First-principles data

[r²SCAN] Pr₄Sc₃Rh₅O₁₈ (P2₁), no spin: formation energy = -2.54 eV/atom
[r²SCAN+rVV10] ZrSiS (P4/nmm): formation energy = -1.40 eV/atom
[r²SCAN] CsBiPtO₃ (C2/m): formation energy = -1.03 eV/atom
[r²SCAN+rVV10] Li2CeCu2Si2 (R-3m): formation energy = -0.41 eV/atom
[r²SCAN+rVV10] IrSeBr (Pmmn): formation energy = -0.34 eV/atom
[r²SCAN+rVV10] CaBi₂SnI₄ (P-3m1): formation energy = -0.86 eV/atom
[r²SCAN+D4] HfSeS (R3m): formation energy = -1.68 eV/atom
[PBEsol] SrZn2Sn2 (I4/mmm): formation energy = -0.37 eV/atom
[r²SCAN] VP (P-6m2): formation energy = -0.86 eV/atom; vs measured: VP (P63/mmc): formation enthalpy = -255.2 kJ/mol (298 K)
[r²SCAN] ZnS3 (Fdd2): formation energy = -0.22 eV/atom
[r²SCAN+rVV10] PbV2O6 (C2/m): formation energy = -2.31 eV/atom; vs measured: PbV2O6 (Pnma): formation enthalpy = -1842 kJ/mol (room-temperature solution calorimetry)
[r²SCAN] Cu₂BeZn (P4/mmm): formation energy = -0.11 eV/atom
[r²SCAN] GaCr3S6 (R3): formation energy = -0.93 eV/atom
[r²SCAN+rVV10] NaGeI₃ (R3c): formation energy = -0.73 eV/atom
[HSE06] Bi(C2O4)(OH) (Pnma): formation energy = -1.17 eV/atom
[r²SCAN] CaPbO₃ (Ima2): formation energy = -1.91 eV/atom
[PBE] PdO₂ (R-3m): formation energy = -0.36 eV/atom
[r²SCAN] Li₂MgTl (Fm-3m): formation energy = -0.22 eV/atom
[r²SCAN+rVV10] ScNiSi (Pnma): formation energy = -0.92 eV/atom
[r²SCAN+rVV10] Na₂LiSbSe₃ (P2₁3): formation energy = -0.97 eV/atom
[r²SCAN+rVV10] β-K2Te2 (P63/mmc): formation energy = -1.00 eV/atom
[r²SCAN] ordered Ca₂NI₀.₅Br₀.₅ (R-3m): formation energy = -1.51 eV/atom
[r²SCAN+rVV10] CaAl₂P₂ (P6₃/mmc): formation energy = -0.89 eV/atom
[r²SCAN] Ca2GaGeN (P21/m): formation energy = -0.85 eV/atom